First-principles data

We ran DFT-PBEsol on the (111) facet of tetragonal CoZn2Sn [P42/mnm] (nonmagnetic calculation) and found that its E_surf is 1.2 J/m².
When CuHfSnO5 [Cmc21] is calculated with r²SCAN+rVV10, the density is 7.87 g/cm^3, the decomposition energy (negative if stable) is 105 meV per atom and the cohesive energy Ec is 5.84 eV/atom.
When monoclinic WNi3P4 [C2/m] is calculated with r²SCAN+rVV10, the density is 7.91 g/cm^3, the decomposition energy (negative if stable) is 122 meV per atom, the cohesive energy Ec is 5.05 eV/atom and the total DOS at the Fermi energy is 0.38 per eV per atom.
When CuFeCr4S8 [F-43m] is calculated with spin-polarised G0W0 from HSE06 (with r²SCAN+U's spin-orbit coupling added), the exchange splitting of the conduction band minimum from G0W0 on top of HSE06 including spin-orbit coupling is 0.83 eV, the HSE06+G0W0 band gap with spin-orbit coupling is 1.03 eV and the E(lowest empty d) − E_CBM (G₀W₀/HSE06 + SOC) is 0.00 eV.
When triclinic CuNi2CrO6 [P-1] is calculated with r²SCAN+U, the density is 5.17 g/cm^3.
We ran DFT-HSE06 on triclinic B34O9S28 [P1] and found that its theoretical lowest direct bandgap is 3.48 eV.
In the lab, LiInF4 (Pbcn) shows a volume of 11.54 Å³/atom (diffraction). When tetragonal LiInF4 [I41/a] is calculated with DFT-r2SCAN, the volume per atom is 11 Å^3/atom.
When Ca2TiGeO6 [P21/c] is calculated with DFT-r2SCAN, the volume per atom is 11 Å^3/atom.
We ran r²SCAN+U on MgZrO3 [R3c] and found that its volume per atom is 11 Å^3/atom.
When trigonal Ga2WN4 [P3m1] is calculated with DFT-r2SCAN, the volume per atom is 12 Å^3/atom.
When orthorhombic MgBe3O4 [Pna21] is calculated with DFT-HSE06, the theoretical lowest direct bandgap is 7.69 eV, the density is 3.08 g/cm^3 and the decomposition energy (negative if stable) is 55 meV per atom.
When orthorhombic Mo3N4 [Pbcn] is calculated with r²SCAN+rVV10, the heat of formation is -0.6 eV/atom.
When Sc2WCoOs4B2 [P4/mmm] is calculated with DFT-r2SCAN, the maximum local magnetic moment is 1.49 μ_B, the magnetisation μ0M is 0.00 T, the abs(P(EF)) is 0.00 % and the energy of the lowest non-ferromagnetic order relative to the ferromagnetic state is -9 meV per magnetic atom.
When monoclinic FeScRuO5 [P2/m] is calculated with r²SCAN+U, the maximum local magnetic moment is 3.74 μ_B, the magnetisation μ0M is 0.00 T and the energy of the lowest non-ferromagnetic order relative to the ferromagnetic state is -87 meV per magnetic atom.
When the (301) surface of TaNb4Ni4P4 [I4/m] (no spin) is calculated with DFT-r2SCAN, the work function Φ is 4.3 eV.
As measured, GeSe (Pnma) has a density of 5.6 g/cm³. When rhombohedral GeSe [R-3m] is calculated with r²SCAN+D4, the density is 5.25 g/cm^3 and the decomposition energy (negative if stable) is -7 meV per atom.
We ran DFT-HSE06 on tetragonal LiB3O2N2 [P-4m2] and found that its theoretical band gap Eg is 6.5 eV.
We ran DFT-r2SCAN on hexagonal GaTi3N2 [P63/mmc] and found that its volume per atom is 12 Å^3/atom.
We ran DFT-HSE06 on rhombohedral MnTcO3 [R32] and found that its volume per atom is 11 Å^3/atom.
We ran DFT-r2SCAN on hexagonal Co2Ge [P63/mmc] and found that its maximum local magnetic moment is 1.58 μ_B, its magnetisation μ0M is 0.00 T, its abs(P(EF)) is 0.00 % and its energy of the lowest non-ferromagnetic order relative to the ferromagnetic state is -40.2 meV per magnetic atom.
We ran DFT-HSE06 on triclinic BaHf15O31 [P1] and found that its theoretical band gap Eg is 4.9 eV.
When monoclinic AuAlWO6 [C2/m] is calculated with r²SCAN+rVV10, the net spin moment is 0.0 μ_B/atom.
Measurements on BaMnO3 (hexagonal, P63/mmc) find an ordered moment of 3 μB (for Mn, 1.8 K). When hexagonal BaMnO3 [P-6m2] is calculated with DFT-r2SCAN, the maximum local magnetic moment is 2.43 μ_B, the magnetisation μ0M is 0.00 T and the energy of the lowest non-ferromagnetic order relative to the ferromagnetic state is -101 meV per magnetic atom.
We ran r²SCAN+rVV10 on SnMo2O7 [Pnna] and found that its net spin moment is 0.0 μ_B/atom.